DFT results

crystal & space group & system & method & remark & result & lab value \\
\hline
In₃AuAl₃Ge₂ & P-62m & +2.4% isotropic strain within the (10-10) plane & DFT-r2SCAN & - & c-axis lattice parameter 4.362 Å; D_calc 6.893 g cm⁻³; average nearest-neighbor distance ⟨d_NN⟩ 2.733 Å; d_min(In–first shell) 2.834 Å; largest In–ligand distance in the first coordination shell 3.734 Å; strain along the (10-10) plane normal -1.927 % & - \\
Sr₃Ni & P6₃22 & - & r2SCAN+rVV10 & - & volume 40.4 A^3/atom & - \\
Mg₄Au₃Sb & I4/mmm & - & PET-MAD-S 1.6 (machine-learned potential) & doubtful: it relaxed to a cell whose proportions differ from the given one's by over 8% & compression modulus 66 GPa & - \\
MnTiCl₆ & R-3 & +1.12% shear, axes [11-20] and [0001] & DFT-r2SCAN & - & maximum spin magnetic moment on a single atom 4.475 μ_B; strain energy 0.231 meV atom⁻¹; stress in shear 0.297 GPa & - \\
C₄Br₆ & C2/m & - & PBEsol+D3(BJ) & doubtful & electron effective mass m* 1.69 m_e & - \\
Ru₃PdGa₄ & R-3m & - & SevenNet-l3i5 (machine-learned potential) & - & single-crystal elastic constant C44 30.23 GPa; Poisson's ratio from the Hill-averaged bulk and shear moduli 0.424; longitudinal wave velocity of the polycrystalline aggregate 4.621 km s⁻¹; shear sound speed (polycrystalline) 1.678 km s⁻¹; θ_D^el 234.1 K & - \\
Ti2RuNi2Pt5 & P4/mmm & on the lattice of Ti2RuNi2Al5 & DFT-HSE06 & - & DOS within ~0.2 eV of E_F 0.856 states/eV per atom & - \\
C10H5F5Fe & P21/m & at 1 GPa & r2SCAN+D3(BJ) & - & volume 9.8 A^3/atom & C10H5F5Fe (P21/m) at ambient pressure: volume 10.81 Å³/atom (100 K, diffraction) \\
Ba₅Mn₅O₁₃ & P4/m & lattice fixed to that of Sr₅Mn₅O₁₃ & r2SCAN+rVV10 & - & net spin moment 0.83 μB per atom & - \\
Au₇Al & P-1 & - & PET-MAD-S 1.6 (machine-learned potential) & doubtful; without LO-TO splitting & highest optical phonon frequency at Γ 267 cm-1 & - \\
VMo₃B₄ & Cmc2₁ & ordering with Cmc21 symmetry, 50% of pairs unlike & PET-OMAD-S (machine-learned potential) & - & compression modulus 280 GPa & - \\
Ba₂AgB₂O₆ & C2/m & - & DFT-r2SCAN & - & ΔE_f -2.51 eV atom⁻¹ & - \\
Ti₂SiGeO₈ & I-4m2 & - & DFT-r2SCAN & - & compression modulus 237 GPa & - \\
Li₄Sr₄As₃P & Pm & - & DFT-HSE06 & - & cell parameter a 7.575 Å; b 4.469 Å; c-axis lattice parameter 8.057 Å; D_calc 3.860 g cm⁻³; average nearest-neighbor distance ⟨d_NN⟩ 2.807 Å; interaxial angle β in the conventional cell 90.17 ° & - \\
AsS & P-3m1 & - & evGW@r2SCAN & doubtful & calculated minimum direct band gap 0.450 eV & - \\
Ag₂CuPO₄ & P1 & +1.6% strain along [001], no Poisson relaxation & DFT-HSE06 & - & calculated minimum direct band gap 2.265 eV; harmonic mean of the directional hole effective masses 2.527 m_e & - \\
Li₂BaCrO₄ & I-42m & lattice fixed to that of Li₂SrCrO₄ & LC-ωPBE & - & calculated VBM–CBM gap 8.95 eV & - \\
niobium diboride & P6₃/mmc & lattice fixed to that of WB₂ & DFT-r2SCAN & doubtful & isotropic shear modulus μ (Hill approximation) 260.0 GPa; Young's modulus (Voigt–Reuss–Hill average) 632.4 GPa; single-crystal elastic constant C11 644.3 GPa; single-crystal elastic constant C12 162.8 GPa; Poisson's ratio from the Hill-averaged bulk and shear moduli 0.216; longitudinal wave velocity of the polycrystalline aggregate 10.17 km s⁻¹ & unstrained NbB2 (ε, AlB2 type, P6/mmm): Young's modulus 637 GPa \\
Sr₂Ti₂P₂OF₂ & I4/mmm & - & r2SCAN+rVV10 & - & DOS within ~0.2 eV of E_F 0.377 states/eV per atom & - \\
AgBC4N4 & P-43m & +1.6% biaxial strain in the (001) plane & DFT-HSE06 & - & volume 19.4 A^3/atom & - \\
Hf2RhHg3 & P4mm & - & DFT-r2SCAN & - & volume 19.9 A^3/atom & - \\
Sn₄Zn₄Te₃Se₅ & Cmm2 & ordering with Cmm2 symmetry, 42% of pairs unlike & MACE-MPA-0 (machine-learned potential) & doubtful: it includes the strain energy of another functional's geometry & configurational energy relative to the ordered Cmm2 structure containing 58% unlike pairs 0.594 meV atom⁻¹ & - \\
PtCo4 & I4/m & - & PBEsol+DMFT & - & largest long-lived d-shell local moment in the paramagnetic state 0.812 μ_B; highest instantaneous on-site magnetic moment of the d electrons 1.642 μ_B; quasiparticle mass enhancement 2.245 & - \\
WPtGe & Pnma & - & PET-OMat-S (machine-learned potential) & - & compression modulus 218 GPa & - \\